Formula  Symmetry  Case  Theory  Remark  Result  observed
Y2CoRu3P4  C222  (001) in-plane biaxial strain of -1%  vdW-DF3-opt2  -  density of states within about 0.2 eV of the Fermi level 0.519 states/eV per atom  -
MgCd3Te2S2  Fmm2  -  PBEsol  -  longitudinal speed of sound in a polycrystal 3.708 km/s; transverse speed of sound in a polycrystal 1.733 km/s; elastic Debye temperature 189.8 K  -
β-molybdenum digermanide  -  under +3% shear between [001] and [100]  HSE12  without LO-TO splitting  top optical phonon 285 cm⁻¹  -
metallic lithium  Im-3m  -  HSE12s  -  volume 20.9 Å³ per atom  volume 21.63 Å³/atom (293 K, diffraction)
Ca3InO  Pm-3m  -  r2SCAN  -  electron-phonon coupling constant λ 0.382; electrons' mean free path at 300 K 5.295 nm  -
NbMoSeTe3  P3m1  -  rMGGAC  doubtful: the run may have ended in a false, metastable or unconverged electronic or spin state  net moment 0.00 μB per atom  -
MnCo2Pb  Fm-3m  -  PBEsol+SOC  -  density of states within about 0.2 eV of the Fermi level 0.406 states/eV per atom; largest spin moment on one atom 3.280 μB; largest orbital moment on one atom, in size 0.044 μB  -
SrNiBr6  R-3m  on the lattice of RaNiBr6  optB86b-vdW  -  density of states within about 0.2 eV of the Fermi level 0.443 states/eV per atom  -
K2O  Pnma  -  PBEsol  -  energy of formation -1.05 eV per atom  K2O (anti-fluorite, Fm-3m): formation enthalpy -86.4 kcal/mol (298 K)
Ge3Si2C3  Fmm2  -  PBEsol  -  energy of formation 0.31 eV per atom  -
Cr2FeAl  Pmmm  (001) plane strained biaxially by +2.4%, remaining dimensions unchanged  PBEsol  doubtful  lowest optical phonon at the zone centre (negative if imaginary) 133.0 cm⁻¹  -
Li3Lu2ScPt3Ge3  Imm2  -  r2SCAN  -  lowest optical phonon at the zone centre (negative if imaginary) 59.03 cm⁻¹  -
hafnium zirconate  I-4m2  -  DD-r²SCANH  -  theoretical band gap 6.69 eV  -
Hf2PdSb3  P-4m2  -  PET-MAD-S 1.6 (machine-learned potential)  -  highest zone-centre vibration of the computed cell 178.5 cm⁻¹  -
AlPSnS  P3m1  -  rVV10  -  mean electron mass 0.17 electron masses  -
FePd2Cu  P4/mmm  +0.75% uniaxial deformation along [001]  PBEsol  -  volume 13.1 Å³ per atom  -
Al5Ge  Cmmm  -  r2SCAN  -  density of states within about 0.2 eV of the Fermi level 0.381 states/eV per atom; Drude plasma energy (mean over directions) 11.03 eV; resistivity times mean free path, ρλ (mean over directions) 5.946 10⁻¹⁶ Ω m²  -
In2GaAl2N5  R3m  -  LDA  -  theoretical smallest direct gap 0.875 eV  -
CuGeP2  I-42d  +2% biaxial strain in the (001) plane  r2SCAN  -  density of states within about 0.2 eV of the Fermi level 0.498 states/eV per atom; energy relative to the unstrained cell 4.597 meV/atom; mean in-plane stress, positive in tension 2.086 GPa  -
Nb2W3Mo4  P-3m1  +0.5% biaxial strain in the (0001) plane  PBEsol  -  volume 15.9 Å³ per atom  -
W4Mo2C3Si3  P3m1  -  LDA  -  energy of formation -0.15 eV per atom  -
MgHgZn2S4  R3m  (0001) in-plane biaxial strain of +1.2%  PBEsol  -  energy relative to the unstrained cell 2.172 meV/atom; mean in-plane stress, positive in tension 1.338 GPa  -
AlB3P3As  Pm  -  HSE12s  -  theoretical band gap 0.91 eV  -
B19 WIr  Pmma  -  r2SCAN  -  electron-phonon coupling constant λ 0.501; electrons' mean free path at 300 K 7.692 nm  -
MgWF6  Fm-3m  -  r2SCAN  without LO-TO splitting  top optical phonon 695 cm⁻¹  -
MgYPt4  F-43m  same cell size and shape as MgYNi4  LDA  -  density of states within about 0.2 eV of the Fermi level 0.374 states/eV per atom  -
In3GaAlAs5  Cm  -  MACE-MPA-0 (machine-learned potential)  -  shear modulus (Hill average) 24.52 GPa; Young's modulus (Hill average) 64.44 GPa; Poisson's ratio (Hill average) 0.314; Vickers hardness (empirical estimate) 3.702 GPa; longitudinal speed of sound in a polycrystal 4.256 km/s; transverse speed of sound in a polycrystal 2.216 km/s  -
Si5C3Sn2  Imm2  -  OFR2  -  volume 15.8 Å³ per atom  -
Ti3Ta3C2N4  P3m1  -  WC  -  density of states within about 0.4 eV of the Fermi level 0.373 states/eV per atom  -
Ag5In  P-62m  -  PBEsol  -  density of states within about 0.2 eV of the Fermi level 0.275 states/eV per atom; shear modulus (Hill average) 29.05 GPa; Young's modulus (Hill average) 80.12 GPa; elastic constant C11 154.1 GPa; elastic constant C12 104.9 GPa; elastic constant C13 74.87 GPa  -
PdSnBi2  Cmmm  same cell size and shape as PdSnSb2  r2SCAN  -  lowest optical phonon at the zone centre (negative if imaginary) 43.23 cm⁻¹  -
CsNaCd2Sb2  P-3m1  -  HSE06  -  energy of formation -0.45 eV per atom  -